Computed values

Within PBEsol, Cu1 In4 Rh1 (I422) (remark: without LO-TO splitting) is found to have an ω$_{max}$(Γ) of 215 cm⁻¹.

Within r2SCAN+D3(BJ), Bi2 Br2 S1 Te1 (P3m1) (remark: without LO-TO splitting) is found to have an ω$_{max}$(Γ) of 241 cm⁻¹.

Al4 Co5 Ge1 (P4/mmm) was studied in MACE-MPA-0 (machine-learned potential) (remark: without LO-TO splitting), where its ω$_{max}$(Γ) equals 375 cm⁻¹.

Within MACE-MPA-0 (machine-learned potential), TaVN2 (Pmm2) (remark: without LO-TO splitting) is found to have an ω$_{max}$(Γ) of 499 cm⁻¹.

Within r2SCAN, Eu2 O2 Se1 (P-3m1) (-3% uniaxial strain along [11-20], other dimensions held) (remark: without LO-TO splitting) is found to have an ω$_{max}$(Γ) of 413 cm⁻¹.

ordered Zn$_{0.2}$Hg$_{0.8}$Te (R3m) was studied in r2SCAN (remark: without LO-TO splitting), where its ω$_{max}$(Γ) equals 177 cm⁻¹.

Within PBEsol, ordered Sr$_{0.5}$Ca$_{0.5}$RhGe (P4mm) (remark: without LO-TO splitting) is found to have an ω$_{max}$(Γ) of 243 cm⁻¹.

Within PBEsol, ordered InP$_{0.5}$As$_{0.25}$Sb$_{0.25}$ (P3m1) (-2% biaxial strain in the (0001) plane) (remark: without LO-TO splitting) is found to have an ω$_{max}$(Γ) of 318 cm⁻¹.

As3 Mo1 Ta1 W1 (R3) (on the lattice of TaWMoP3) was studied in r2SCAN (remark: without LO-TO splitting), where its ω$_{max}$(Γ) equals 340 cm⁻¹.

Within r2SCAN+D3(BJ), Si4 Ta3 Te4 Zr1 (I4mm) (remark: without LO-TO splitting) is found to have an ω$_{max}$(Γ) of 433 cm⁻¹.

ordered In$_{0.8}$Al$_{0.2}$As (R3m) was studied in PBEsol (remark: without LO-TO splitting), where its ω$_{max}$(Γ) equals 349 cm⁻¹.

Within PBEsol, In2AlBi3 (Cm) (remark: without LO-TO splitting) is found to have an ω$_{max}$(Γ) of 184 cm⁻¹.

Within r2SCAN, Ruddlesden–Popper Cs2CdCl4 (I4/mmm) (remark: without LO-TO splitting) is found to have an ω$_{max}$(Γ) of 235 cm⁻¹.

In1 Ni1 Pd1 Sc1 (F-43m) was studied in PBEsol (remark: without LO-TO splitting), where its ω$_{max}$(Γ) equals 227 cm⁻¹.

Within PBEsol, B1 calcia (+3% uniaxial strain along [110], other dimensions held) (remark: without LO-TO splitting) is found to have an ω$_{max}$(Γ) of 278 cm⁻¹. Experimentally, unstrained CaO (Fm-3m) has a highest zone-centre phonon of 311 cm⁻¹.

Na2YBiSe4 (P2/m) was studied in SOGGA11 (remark: without LO-TO splitting), where its ω$_{max}$(Γ) equals 207 cm⁻¹.